Simulation summary

RPBE predicts that B2AsSb in R3m (ε_[0001] = +0.75%, uniaxial) has a volume of 16.6 Å³/atom.

PBEsol predicts that cubic ZnS has a volume of 19.2 Å³/atom. As measured, it has a volume of 19.09 Å³/atom (diffraction).

SevenNet-l3i5 (machine-learned potential) gives δ-Al3Ni2 in P-3m1 a volume of 13.8 Å³/atom.

PBEsol gives β-Li3Sb a volume of 17.0 Å³/atom. When it is measured, the volume is 17.64 Å³/atom (diffraction).